First-principles data

| Formula | Symmetry | expt. | Method | Result |
|---|---|---|---|---|
| C6H8CdI2N4 | C2/c | - | r2SCAN+rVV10 | band-gap shift per unit pressure -58.0 meV/GPa; calculated volumetric deformation potential of the energy gap 0.77 eV; calculated hydrostatic deformation potential of the lowest direct gap (dE/d ln V) -1.58 eV; hydrostatic bulk modulus 13.2 GPa |
| iron(II) niobate | Pbcn, No. 60 | - | r2SCAN+U | band-gap shift per unit pressure -31.9 meV/GPa; calculated volumetric deformation potential of the energy gap 5.01 eV; calculated hydrostatic deformation potential of the lowest direct gap (dE/d ln V) 4.92 eV; fractional change in magnetic moment per fractional change in volume 0.00; hydrostatic bulk modulus 157 GPa |
| Hg2BeTe3 | Cmc21, No. 36 | - | r2SCAN+rVV10 | band-gap shift per unit pressure 69.0 meV/GPa; calculated volumetric deformation potential of the energy gap -3.33 eV; calculated hydrostatic deformation potential of the lowest direct gap (dE/d ln V) -3.33 eV; hydrostatic bulk modulus 48.3 GPa |
| Ni2PdO4 | Cmmm, No. 65 | - | r2SCAN+U | band-gap shift per unit pressure -9.9 meV/GPa; calculated volumetric deformation potential of the energy gap 1.40 eV; calculated hydrostatic deformation potential of the lowest direct gap (dE/d ln V) 0.30 eV; fractional change in magnetic moment per fractional change in volume 0.10; hydrostatic bulk modulus 141 GPa |
| Sn(NH2)2F2 | C2/m | - | r2SCAN+rVV10 | band-gap shift per unit pressure 28.5 meV/GPa; calculated volumetric deformation potential of the energy gap -1.03 eV; calculated hydrostatic deformation potential of the lowest direct gap (dE/d ln V) -1.84 eV; hydrostatic bulk modulus 36.1 GPa |
| NH4NiGa2(PO4)3·2H2O | C2/c, No. 15 | - | r2SCAN+U | band-gap shift per unit pressure 39.8 meV/GPa; calculated volumetric deformation potential of the energy gap -3.11 eV; fractional change in magnetic moment per fractional change in volume -0.02; hydrostatic bulk modulus 78.1 GPa |
| gallium vanadate | I-4, No. 82 | - | r2SCAN | band-gap shift per unit pressure -160 meV/GPa; calculated volumetric deformation potential of the energy gap 1.33 eV; calculated hydrostatic deformation potential of the lowest direct gap (dE/d ln V) 2.06 eV; hydrostatic bulk modulus 8.3 GPa |
| BaTi11O20 | P-1, No. 2 | - | r2SCAN+U | band-gap shift per unit pressure -27.2 meV/GPa; calculated volumetric deformation potential of the energy gap 4.25 eV; fractional change in magnetic moment per fractional change in volume 0.29; hydrostatic bulk modulus 156 GPa |
| strontium hexafluorogermanate | R-3, No. 148 | - | r2SCAN | band-gap shift per unit pressure 61.8 meV/GPa; calculated volumetric deformation potential of the energy gap -0.63 eV; calculated hydrostatic deformation potential of the lowest direct gap (dE/d ln V) -0.91 eV; hydrostatic bulk modulus 10.2 GPa |
| RbGa3(SeO3)2F6 | P63mc, No. 186 | - | r2SCAN | band-gap shift per unit pressure -14.9 meV/GPa; calculated volumetric deformation potential of the energy gap 0.50 eV; calculated hydrostatic deformation potential of the lowest direct gap (dE/d ln V) -1.08 eV; hydrostatic bulk modulus 33.8 GPa |
| YAlS3 | R-3, No. 148 | - | r2SCAN | band-gap shift per unit pressure -7.5 meV/GPa; calculated volumetric deformation potential of the energy gap 0.65 eV; calculated hydrostatic deformation potential of the lowest direct gap (dE/d ln V) -0.35 eV; hydrostatic bulk modulus 87.4 GPa |
| C9H9N3O4 | P-1, No. 2 | - | r2SCAN+rVV10 | band-gap shift per unit pressure -119 meV/GPa; calculated volumetric deformation potential of the energy gap 1.70 eV; calculated hydrostatic deformation potential of the lowest direct gap (dE/d ln V) 1.00 eV; hydrostatic bulk modulus 14.4 GPa |
| zinc metavanadate | Pbcn, No. 60 | ZnV2O6 (monoclinic ambient phase, C2/m): bulk modulus 129 GPa (300 K, high-pressure synchrotron powder XRD) | r2SCAN | band-gap shift per unit pressure -1.5 meV/GPa; calculated volumetric deformation potential of the energy gap 0.24 eV; calculated hydrostatic deformation potential of the lowest direct gap (dE/d ln V) 0.27 eV; hydrostatic bulk modulus 159 GPa |
| SbAsF8 | P21/m, No. 11 | - | r2SCAN+rVV10 | band-gap shift per unit pressure -154 meV/GPa; calculated volumetric deformation potential of the energy gap 2.69 eV; calculated hydrostatic deformation potential of the lowest direct gap (dE/d ln V) 2.12 eV; hydrostatic bulk modulus 17.4 GPa |
| BaFe2OS2 | Pmmn, No. 59 | - | r2SCAN | band-gap shift per unit pressure -39.2 meV/GPa; calculated volumetric deformation potential of the energy gap 2.14 eV; calculated hydrostatic deformation potential of the lowest direct gap (dE/d ln V) 2.26 eV; fractional change in magnetic moment per fractional change in volume 0.23; hydrostatic bulk modulus 54.5 GPa |
| C3H14Cl5N | Cc, No. 9 | - | r2SCAN+rVV10 | band-gap shift per unit pressure 55.1 meV/GPa; calculated volumetric deformation potential of the energy gap -0.51 eV; hydrostatic bulk modulus 9.2 GPa |